When rhombohedral Sc3Ti5P8 (#166) is calculated with r2SCAN, the mean atomic volume is 16.6 Å³ per atom.
Measurements on unstrained TiAu (Pm-3m) find a volume of 17.23 Å³/atom (diffraction). We ran LDA on B11 TiAu (uniaxial [001] strain of -1.6%) and found that its mean atomic volume is 16.0 Å³ per atom.
Measurements on CO2 (Pa-3) find a volume of 14.82 Å³/atom (150 K, diffraction). When cubic CO2 (#205) is calculated with BEEF-vdW, the mean atomic volume is 16.1 Å³ per atom.
We ran MACE-MPA-0 (machine-learned potential) on cubic MoRu2Zn (#225) and found that its mean atomic volume is 14.3 Å³ per atom.
When orthorhombic WNb (#67) is calculated with PET-OMAD-S (machine-learned potential), the mean atomic volume is 16.6 Å³ per atom.
When trigonal Ba3Mg2Cu2Bi4 (#164) (ε_biax = -2% in the (0001) plane) is calculated with SevenNet-l3i5+D3(BJ) (machine-learned potential), the mean atomic volume is 31.0 Å³ per atom.
When NaLiRu2S6 (C2) is calculated with MACE-MPA-0 (machine-learned potential), the mean atomic volume is 18.5 Å³ per atom.
When rhombohedral Zr6Mo (#148) is calculated with r2SCAN, the mean atomic volume is 22.0 Å³ per atom.
When tetragonal YOBr (#129) is calculated with PET-OMAD-S+D3(BJ) (machine-learned potential) (remark: doubtful: it relaxed to a cell whose proportions differ from the given one's by over 8%), the mean atomic volume is 18.4 Å³ per atom.
When orthorhombic Sc8In2AlGa (#44) (ε_biax = +4.5% in the (100) plane) is calculated with r2SCAN, the mean atomic volume is 23.1 Å³ per atom.
When Ca2Au4GaGe3 (P-4m2) (-0.5% uniaxial strain along [001]) is calculated with PET-OMat-S (machine-learned potential), the mean atomic volume is 21.1 Å³ per atom.
We ran SevenNet-l3i5 (machine-learned potential) on rhombohedral Cr4Co8Sn3Si (#166) and found that its mean atomic volume is 12.9 Å³ per atom.